Crystal, Symmetry, Case, Theory, Remark, Result, measured
orthorhombic B4 Mn1, "Pnnm, orthorhombic", tellurium dissolved at low concentration, DFT-r2SCAN, it replaces B; with a chemical potential of -0.09 eV for the replaced atom, E_sol relative to the pure solute element 8.83 eV, -
Sr8Fe3N8, C2/m, "(001) surface, ending in Fe over Sr and, on the other side, ending in Sr over N and N", DFT-r2SCAN, -, avg. surface energy γ_s 0.98 J/m²; mean tensile surface stress averaged over in-plane directions 0.9 N/m, -
hexagonal La2O3, P-3m1, Hf on La's site next to Si on La's site, PBE0, -, "pair binding energy (Hf_La⁺¹ + Si_La⁺¹ → (Hf_La-Si_La)⁺², energy released on pairing) 0.35 eV", -
orthorhombic Ba6 Ge5 N2 (001), "Pmmn, orthorhombic", terminated by 2 Ba over BaGe₂, DFT-r2SCAN, -, work function φ 2.73 eV, -
tetragonal Mg2 O4 Ti1, "P4₁22, tetragonal", magnesium self-interstitial, r2SCAN with HSE06 band edges, further charges may be stable, (+2/+1) charge transition level above the VBM 4.00 eV; (+2/+1) charge transition level below the CBM 1.24 eV, -
LiAlTe2, I-42d, Si on Al's site, DFT-HSE06, -, (+1/0) charge transition level above the VBM 1.97 eV; (+1/0) charge transition level below the CBM 1.11 eV; (0/-1) charge transition level above the VBM 2.12 eV; (0/-1) charge transition level below the CBM 0.96 eV, -
orthorhombic Hf1 S4 Sr2 (021), "Pbam, orthorhombic", terminated by a half-occupied layer of S over a half-occupied layer of S and Sr, r2SCAN+rVV10, -, computed E_g(surface) 1.80 eV, -
monoclinic S2 Te1 Zn3, "Cc, monoclinic", "antisite tellurium on the zinc sublattice, 4a (0.04, 0.4, 0.03), allowed μ_i giving the lowest defect ΔH_f", r2SCAN with HSE06 band edges, -, ΔH_f (E_F = E_VBM + E_g/2) 2.55 eV, -
orthorhombic Nb1 Rh1 (100), "Pmma, orthorhombic", terminated by Nb1 Rh1 over Nb1 Rh1, DFT-r2SCAN, -, surface formation energy 2.29 J/m², -
monoclinic Ba2 O8 Pt3, "C2/m, monoclinic", -, DFT-r2SCAN, -, E_hull 36 meV/atom; cohesive energy per atom 4.82 eV per atom; D_calc 8.22 g cm⁻³; formation enthalpy with spin-orbit coupling -1.468 eV per atom, -
tetragonal Ba1 P2 Zn2 (001), "I4/mmm, tetragonal", "terminated by a half-occupied layer of Ba over P, from the bulk band edges", DFT-HSE06, "The ionisation energy lies outside the usual range, so it may be wrong", VBM depth below vacuum 1.35 eV, "Ba1 P2 Zn2 (I4/mmm): ionisation energy = 4.9 eV (powder, photoelectron yield spectroscopy)"
monoclinic Al13 Os4 (001), "C2/m, monoclinic", terminated by Al over Al and Al, DFT-r2SCAN, -, outward relaxation of surface Al atoms relative to the slab center -0.19 angstrom, -
orthorhombic Ca2 Ge1 O4, "Pnma, orthorhombic", calcium self-interstitial, DFT-HSE06, further charges may be stable, (+2/0) charge transition level above the VBM 4.24 eV; (+2/0) charge transition level below the CBM 1.25 eV, -
cubic Ru1 Se2 (110), "Pa3̄, cubic", terminated by Se over Ru₂Se₂, DFT-r2SCAN, -, outward relaxation of surface Se atoms relative to the slab center -0.12 angstrom, -
monoclinic Bi1 Mg1 O5 V1 (102̄), "P2₁/c, monoclinic", "terminated by O over BiO, O, V, Mg and O, from the bulk band edges", DFT-HSE06, -, E_vac − E_CBM 3.44 eV, -
Zn0.867Sn0.133O, P63mc, random alloy, DFT-r2SCAN, "The cell didn't keep the structure that is given, since its atoms moved up to 1.2 Å from their sites, so its values are those of a distorted form", formation energy -1.52 eV per atom, -
tetragonal Al1 Ga1 P2, "P4̄m2, tetragonal", "gallium vacancy, growth conditions giving the lowest defect formation energy", r2SCAN with HSE06 band edges, further charges may be stable, formation energy E_f of the defect with charge +3 for a Fermi level at the top of the valence band 1.50 eV; formation energy E_f of the defect with charge +2 for a Fermi level at the top of the valence band 2.11 eV; formation energy E_f of the defect with charge +1 for a Fermi level at the top of the valence band 2.59 eV; formation energy E_f of the defect with charge 0 for a Fermi level at the top of the valence band 3.82 eV; formation energy E_f of the defect with charge -1 for a Fermi level at the top of the valence band 4.57 eV; formation energy E_f of the defect with charge -2 for a Fermi level at the top of the valence band 5.80 eV, -
triclinic O10 P2 Sn5, "P1̄, triclinic", -, DFT-r2SCAN, -, E_hull 0.0 meV/atom; cohesive energy per atom 4.88 eV per atom; D_calc 4.55 g cm⁻³; formation enthalpy with spin-orbit coupling -1.847 eV per atom, -
monoclinic Ca2 O8 Ti3, "C2/m, monoclinic", oxygen self-interstitial, DFT-HSE06, -, (+3/+2) charge transition level above the VBM 0.82 eV; (+3/+2) charge transition level below the CBM 3.59 eV; (+2/0) charge transition level above the VBM 1.38 eV; (+2/0) charge transition level below the CBM 3.04 eV; (0/-2) charge transition level above the VBM 2.53 eV; (0/-2) charge transition level below the CBM 1.89 eV, -
double perovskite Sr₂CuWO₆ (001), -, "terminated by CuWO₄ over O, from the bulk band edges", DFT-r2SCAN, -, VBM depth below vacuum 5.70 eV, -
rhombohedral Al1 In3 O6, "R3̄, rhombohedral", oxygen self-interstitial, r2SCAN with HSE06 band edges, further charges may be stable, zero-phonon transition energy for electron capture by the q = +1 defect 2.29 eV; relaxation energy for electron capture in charge state +1 1.09 eV; average phonon energy for electron capture in charge state +1 61 meV; lower bound on the Huang–Rhys factor S for electron capture in charge state +1 17.8; classical energy barrier to non-radiative electron capture by the defect in charge state +1 0.33 eV; emission maximum assuming radiative electron capture by a center of charge +1 1.20 eV, -
rhombohedral Cr1 N2 Sc1 (101̄1), "R3̄m, rhombohedral", "terminated by a half-occupied layer of N over a half-occupied layer of Cr, a half-occupied layer of N and Sc", DFT-r2SCAN, -, outward relaxation of surface N atoms relative to the slab center -0.24 angstrom, -
Sr6Te3SeS2, C2/m, "(131) surface, ending in Sr6Te3SeS2 over Sr6Te3SeS2, from the bulk band edges", r2SCAN+rVV10, -, VBM depth below vacuum 4.45 eV, -
monoclinic O8 Te3 Zn2, "C2/c, monoclinic", zinc vacancy, r2SCAN with HSE06 band edges, further charges may be stable, number of singly occupied orbitals in the +2 charge state 0.00; number of singly occupied orbitals in the 0 charge state 0.00; number of singly occupied orbitals in the -1 charge state 1; number of singly occupied orbitals in the -2 charge state 0.00, -